DFT results

PBEsol predicts that Cu₂BiScSe₄ (space group I-42m, no. 121) has a cell volume per atom of 25.3 Å^3/atom. BEEF-vdW predicts that FrRb₂Ag₃Sb₂ (space group R-3m, no. 166) has an elastic stiffness coefficient c33 of 27.30 GPa, an elastic stiffness coefficient c44 of 10.19 GPa, a ν_VRH of 0.280, a polycrystalline longitudinal sound velocity of 2.211 km/s, a speed of sound (shear waves, polycrystal) of 1.222 km/s and a Debye temperature derived from elastic moduli of 120.7 K. MACE-MPA-0 (machine-learned potential) gives VFeGaC (space group P63mc) a formation energy from the elements of -0.20 eV atom⁻¹. sX-LDA gives Ti₂VSSe₅ (space group P3m1, no. 156) a net magnetization of 0.13 Bohr magnetons per atom. PBEsol+DMFT gives Ba₂SrRuSe₆ (space group I4/m, no. 87) a maximum dynamically screened moment of a d shell in the paramagnetic state of 0.865 μ_B, a max. instantaneous d moment of 1.577 μ_B and a m*/m_band of 1.903. MACE-MPA-0 (machine-learned potential) gives La₃Pd₂Ge₄ (space group C2/m, no. 12) (uniaxial [010] strain of -1%) a strain energy of 0.615 meV atom⁻¹ and an axial stress under uniaxial loading (tensile positive) of -0.819 GPa. Experimentally, BaSiO3 (P212121) has a density of 4.44 g/cm³. HSE06 predicts that BaSiO3 (space group R-3m) has a cell length a of 5.536 Å, a c of 19.93 Å, a mass per unit volume of 6.029 g/cc and a mean distance to the closest neighbouring atom of 2.003 Å. SevenNet-l3i5 (machine-learned potential) gives V3Al2C2N3 (space group R3m) a frequency of the lowest Γ-point optical mode (negative values denote imaginary frequencies) of -84.58 cm^-1. PBEsol predicts that Ca₂PtPdPb₄ (space group Amm2, no. 38) has a formation energy from the elements of -0.52 eV atom⁻¹. PBEsol gives NbVIr10 (space group C2/m) a K0 of 357 GPa. PBEsol predicts that Zr₂C (space group P-3m1, no. 164) has a K0 of 120 GPa. r²SCAN predicts that CdPb₂ZnO₄ (space group Imm2, no. 44) (under 5 GPa pressure) has a cell length a of 5.680 Å, a lattice parameter b of 5.765 Å, a c of 7.792 Å, a mass per unit volume of 8.542 g/cc, a mean distance to the closest neighbouring atom of 2.112 Å and a min. Pb–1NN distance of 2.311 Å. PBEsol predicts that V₂CrC₆ (space group P6/mmm, no. 191) (constrained to the V₂CrB₆ lattice) has a net magnetization of 0.24 Bohr magnetons per atom. MS2 gives Sn₃As₄ (space group P-43m, no. 215) (under 1 GPa pressure) a calculated Eg (direct) of 0.892 eV. HSE06+D3(BJ) gives C₂H₇ClN₄O₅ (space group P2₁/c, no. 14) (under 6 GPa pressure) a cell volume per atom of 7.8 Å^3/atom. r²SCAN gives Cs2NaNF6 (space group Fm-3m) (remark: doubtful) a hole eff. mass (directional harmonic avg.) of 7.219 mₑ. HSE06 gives ZrS (space group P6₃/mmc, no. 194) a density of states within about 0.2 eV of the Fermi energy of 0.258 states/eV per atom, a Fermi velocity averaged over the Fermi surface of 5.688 10⁵ m/s and an energy relative to the P4/nmm phase of -118.5 meV atom⁻¹. PBEsol predicts that ScHfAl₄ (space group F-43m, no. 216) has a cell volume per atom of 17.3 Å^3/atom. PBEsol predicts that Hf₃TaNi₄ (space group P4/mmm, no. 123) has a mass per unit volume of 13.04 g/cc, a mean distance to the closest neighbouring atom of 2.663 Å, a cell length a of 3.113 Å and an average distance from the Ni site to its first coordination shell of 2.806 Å. PBEsol gives Sc₂PdSi₂ (space group C2/m, no. 12) (uniaxial [001] strain of +2.4%) a calculated bandgap energy of 0.00 eV. PBEsol gives TaAsP (space group P2/c, no. 13) (+1.6% strain along [010], no Poisson relaxation) a strain energy of 3.226 meV atom⁻¹ and an axial stress under uniaxial loading (tensile positive) of 4.076 GPa. LDA gives AuGa (space group P21/m) (on the lattice of AuAl) a density of states within about 0.2 eV of the Fermi energy of 0.243 states/eV per atom. HSEsol+SOC predicts that Hf₃C₂ (space group P-3m1, no. 164) has a calculated bandgap energy of 0.00 eV. Measurements on unstrained C6NH6Br3 (P21/m) find a volume of 14.00 Å³/atom (133 K, diffraction). rev-vdW-DF2 predicts that C₆NH₆Br₃ (space group P2₁/m, no. 11) ((001) in-plane biaxial strain of -1%) has a cell volume per atom of 13.7 Å^3/atom.